First-principles data

[PET-OMat-S (machine-learned potential)] rock-salt BaSe in Fm-3m, -1% uniaxial strain along [111]: directionally averaged lattice thermal conductivity κ_L at 300 K = 6.701 W/(m K), phonon thermal conductivity perpendicular to the c-axis at 300 K = 6.686 W/(m K), c-axis phonon thermal conductivity κ_ph at T = 300 K = 6.731 W/(m K), direction-averaged lattice contribution to the thermal conductivity at 300 K with every element isotopically pure = 6.839 W/(m K)
[DFT (PBEsol)] B2NP in P3m1, +0.8% strain applied along the [1-100] axis: incompressibility = 219 GPa
[r2SCAN meta-GGA] TiTaRhAl in P4mm: enthalpy of formation = -0.48 eV/atom
[WC] K2Te in Fm-3m, +2% uniaxial strain along [001]: mean atomic volume = 45.0 A^3/atom; vs expt.: unstrained K2Te (Fm-3m): volume = 45.15 Å³/atom (diffraction)
[BLYP] LaNi2B2C (lanthanum nickel borocarbide) in I4/mmm: DOS within ~0.2 eV of E_F = 0.397 states/eV per atom
[DFT (PBEsol)] TiCoBi in F-43m: electron band mass = 2.04 m0
[DFT (PBEsol)] CaRh2Ge2 in I4/mmm: single-crystal elastic constant C33 = 177.9 GPa, single-crystal elastic constant C44 = 56.39 GPa, isotropic Poisson ratio (VRH) = 0.274, aggregate compressional wave velocity V_P = 5.200 km s⁻¹, polycrystalline transverse sound velocity = 2.902 km s⁻¹, Debye temperature derived from elastic moduli = 370.1 K
[r2SCAN meta-GGA] L10 PdAu: phonon resistivity ρ_ph perpendicular to c at T = 300 K = 2.624 μΩ cm, c-axis ρ_e-ph at 300 K = 2.860 μΩ cm, λ = 0.127, mean free path of electrons at 300 K = 42.49 nm; vs expt.: PdAu (alloy, Fm-3m): resistivity = 23.53 μΩ cm (293 K, recommended value from a critical evaluation of measurements)